cubic cobalt diselenide
functional: LAK
mean atomic volume: 20.5 Å³ per atom
measured: volume = 16.76 Å³/atom (diffraction)

α-As2Te3 in C2/m
functional: MS2
mean atomic volume: 28.1 Å³ per atom
measured: volume = 28.25 Å³/atom (diffraction)

ZnYCsSe3 in Cmcm
functional: RPBE
mean atomic volume: 33.3 Å³ per atom
measured: volume = 29.82 Å³/atom (153 K, diffraction)

A15 Ti3Ir in Pm-3n
functional: r2SCAN+rVV10
mean atomic volume: 15.5 Å³ per atom
measured: volume = 15.64 Å³/atom (diffraction)

Co3Lu in R-3m
functional: rev-vdW-DF2
mean atomic volume: 13.7 Å³ per atom

scheelite-type calcium molybdate
functional: DFT-r2SCAN
mean atomic volume: 12.9 Å³ per atom
measured: volume = 12.98 Å³/atom (diffraction)

EuKGeS4 in P2_1
functional: BEEF-vdW
mean atomic volume: 27.7 Å³ per atom
measured: volume = 25.33 Å³/atom (167 K, diffraction)

spinel zinc cobaltite
functional: RPBE
mean atomic volume: 10.0 Å³ per atom

Ag2Y in I4/mmm
functional: RPBE
mean atomic volume: 22.6 Å³ per atom

NiTa2O6 (nickel tantalate) in P4_2/mnm
functional: optB86b-vdW
mean atomic volume: 11.4 Å³ per atom
measured: volume = 11.33 Å³/atom (diffraction)

scheelite lithium lutetium fluoride
functional: r2SCANh
mean atomic volume: 11.4 Å³ per atom

rock-salt strontium oxide
functional: DFT (LDA)
mean atomic volume: 16.2 Å³ per atom
measured: volume = 17.18 Å³/atom (diffraction)